First-principles data

Formula  Space group  Case  Functional  Result  lab value
HfPtSi  F4̄3m  -  DFT-r2SCAN  a-axis lattice constant 6.063 Å; ρ 11.97 g cm⁻³; ⟨d_NN⟩ 2.625 Å; shortest Hf–X distance (X in the first shell) 2.625 Å; longest Hf–neighbour distance in the first coordination sphere 2.625 Å  -
BaYCuS₃  Cmcm  -  DFT-r2SCAN  a-axis lattice constant 4.012 Å; unit-cell parameter b 13.52 Å; unit-cell parameter c 10.24 Å; ρ 4.614 g cm⁻³; ⟨d_NN⟩ 2.538 Å; shortest Cu–X distance (X in the first shell) 2.327 Å  -
K₂ThBr₆  P3̄1m  -  r²SCAN+D3(BJ)  a-axis lattice constant 8.045 Å; unit-cell parameter c 6.392 Å; ρ 3.660 g cm⁻³; ⟨d_NN⟩ 2.945 Å; shortest K–X distance (X in the first shell) 3.270 Å; longest K–neighbour distance in the first coordination sphere 3.270 Å  -
Ag₂SiS₃  P2₁/c  -  DFT-PBEsol  a-axis lattice constant 6.499 Å; unit-cell parameter b 6.540 Å; unit-cell parameter c 13.07 Å; ρ 4.584 g cm⁻³; ⟨d_NN⟩ 2.251 Å; angle β between the conventional lattice vectors a and c 117.5 °  density 4.3988 g/cm³ (monoclinic, calculated from X-ray cell)
HfRu2P2  I4/mmm  -  DFT-r2SCAN  a-axis lattice constant 3.955 Å; unit-cell parameter c 9.244 Å; ρ 10.17 g cm⁻³; ⟨d_NN⟩ 2.403 Å  -
Ti (titanium)  P6/mmm  [0001] axis strained uniaxially by +0.75%  DFT-r2SCAN  a-axis lattice constant 4.562 Å; unit-cell parameter c 2.846 Å; ρ 4.649 g cm⁻³; ⟨d_NN⟩ 2.704 Å; shortest Ti–X distance (X in the first shell) 2.634 Å; longest Ti–neighbour distance in the first coordination sphere 2.994 Å  unstrained Ti (P6/mmm): a = 4.627, c = 2.83 Å (polycrystal, X-ray diffraction); unstrained Ti (P63/mmc): density 4.5 g/cm³ (wire)
BaRu₂O₆  P3̄1m  -  DFT-r2SCAN  a-axis lattice constant 5.294 Å; unit-cell parameter c 5.480 Å; ρ 5.438 g cm⁻³; ⟨d_NN⟩ 2.014 Å; average distance between Ru and its 6 nearest neighbours 1.930 Å  -
ScIrPdIn  I-4m2  -  DFT-r2SCAN  a-axis lattice constant 4.387 Å; unit-cell parameter c 7.041 Å; ρ 11.24 g cm⁻³; ⟨d_NN⟩ 2.812 Å  -